DFT results

KYZr2O6 (P4/mmm); DFT-PBEsol; calculated smallest direct gap: 2.948 eV
MoSeTe (P6<sub>3</sub>mc, No. 186); PBE+D2; calculated smallest direct gap: 1.230 eV
ordered ScGa<sub>0.5</sub>Al<sub>0.5</sub>O<sub>3</sub> (P-6m2, No. 187), P = 12 GPa; DFT (LDA); calculated smallest direct gap: 3.922 eV
Na<sub>2</sub>AuScF<sub>6</sub> (Fm-3m, No. 225); DFT-PBEsol; calculated smallest direct gap: 1.169 eV
W3MoS7Se (P3m1); HSE06@PBE; calculated smallest direct gap: 1.615 eV
ordered In<sub>0.5</sub>Ga<sub>0.25</sub>Al<sub>0.25</sub>As (Pm, No. 6), -1.5% isotropic strain within the (100) plane; hybrid DFT (HSE06); calculated smallest direct gap: 0.713 eV
w-boron nitride (P6<sub>3</sub>mc, No. 186); rev-vdW-DF2; calculated smallest direct gap: 8.280 eV [expt.: BN (hexagonal layered, P63/mmc): smallest direct gap = 6.36 eV (film, 300 K, photocurrent excitation spectroscopy)]
CdZn<sub>2</sub>O<sub>3</sub> (Imm2, No. 44); HSE06@PBE; calculated smallest direct gap: 1.662 eV
thorium orthogermanate (I4<sub>1</sub>/a, No. 88); HSE03; calculated smallest direct gap: 5.827 eV
ordered Sc<sub>0.8</sub>Al<sub>0.2</sub>N (Immm, No. 71), +4.5% biaxial strain in (001), no Poisson relaxation; WC; calculated smallest direct gap: 0.871 eV
SiO2 (P6222); DFT-PBEsol; calculated smallest direct gap: 5.718 eV [expt.: SiO2 (P42/mnm): optical gap = 8.75 eV (single crystal, 290 K, optical absorption threshold)]
In<sub>6</sub>As<sub>3</sub>SbP<sub>2</sub> (P31m, No. 157), ε_[0001] = -2%, uniaxial; DFT-PBEsol (remark: doubtful: the gap is so narrow that the bands may be crossed or inverted); calculated smallest direct gap: 0.043 eV
Al2PAs (P3m1); GW (G0W0 from PBE); calculated smallest direct gap: 2.948 eV
magnesium germanium nitride (R-3m, No. 166); HSE06@PBE; calculated smallest direct gap: 4.109 eV [expt.: MgGeN2 (Pna21): band gap = 4.28 eV (film, optical transmittance)]
Sc<sub>5</sub>GaN<sub>6</sub> (P4/mmm, No. 123), +2% isotropic strain within the (001) plane; DFT-PBEsol (remark: doubtful: the gap is so narrow that the bands may be crossed or inverted); calculated smallest direct gap: 0.023 eV
FeSb<sub>2</sub>S<sub>4</sub> (Pnma, No. 62), P = 3 GPa; HSEsol (remark: doubtful); calculated smallest direct gap: 1.784 eV
ordered In<sub>0.5</sub>Ga<sub>0.25</sub>Al<sub>0.25</sub>N (P3m1, No. 156), +0.5% isotropic strain within the (0001) plane; GW (G0W0 from PBEsol); calculated smallest direct gap: 1.141 eV
potassium iodide (Fm-3m, No. 225), P = 2 GPa; GW (G0W0 from PBE); calculated smallest direct gap: 6.212 eV [expt.: KI (B1 (NaCl-type), Fm-3m) at ambient pressure: band gap = 6.2 eV]
ordered Si<sub>0.5</sub>Ge<sub>0.5</sub> (R-3m, No. 166), +0.75% isotropic strain within the (0001) plane; DFT-PBEsol; calculated smallest direct gap: 0.377 eV
ordered In<sub>0.5</sub>Ga<sub>0.5</sub>S (P-3m1, No. 164); HSE06@PBE; calculated smallest direct gap: 1.791 eV
ordered Ge<sub>0.5</sub>Sn<sub>0.5</sub>O (P4mm, No. 99); HSEsol; calculated smallest direct gap: 2.439 eV
GeSi7 (I-42m), on the lattice of SnSi7; GFN1-xTB (tight binding); calculated smallest direct gap: 0.529 eV
SrBaZr2O6 (P4/mmm); r²SCAN+rVV10; calculated smallest direct gap: 4.071 eV
MgAlSe<sub>2</sub>I (P2/m, No. 10); GW (G0W0 from PBEsol); calculated smallest direct gap: 2.431 eV
Cs<sub>2</sub>AgYCl<sub>6</sub> (Fm-3m, No. 225), -1% isotropic strain within the (001) plane; MS2; calculated smallest direct gap: 4.314 eV
Zr<sub>3</sub>SiO<sub>8</sub> (Pmm2, No. 25); revPBE; calculated smallest direct gap: 2.698 eV
ordered In<sub>0.25</sub>Ga<sub>0.25</sub>Al<sub>0.5</sub>N (I-4, No. 82), P = 7.5 GPa; HSE06@PBE; calculated smallest direct gap: 3.564 eV
zinc telluride, ε_[110] = -1.5%, uniaxial; DFT (r2SCAN); calculated smallest direct gap: 1.806 eV [expt.: unstrained ZnTe (F-43m): band gap = 2.26 eV (298 K)]
SrCeO3 (P3m1), +0.8% biaxial strain in the (0001) plane; B3LYP; calculated smallest direct gap: 3.715 eV
ordered AgGa<sub>0.5</sub>Al<sub>0.5</sub>O<sub>2</sub> (P-3m1, No. 164); GW (G0W0 from PBE); calculated smallest direct gap: 3.303 eV
MgGeTe3 (Pm), -1.2% biaxial strain in the (001) plane; PBE0 (remark: doubtful: the step to a band edge, which was taken from another method's bands, may not hold here); calculated smallest direct gap: 1.540 eV
ZnSn<sub>3</sub>O<sub>4</sub>, nanosheet, lattice parameters set to CdSn<sub>3</sub>O<sub>4</sub> values; hybrid DFT (HSE06); calculated smallest direct gap: 3.584 eV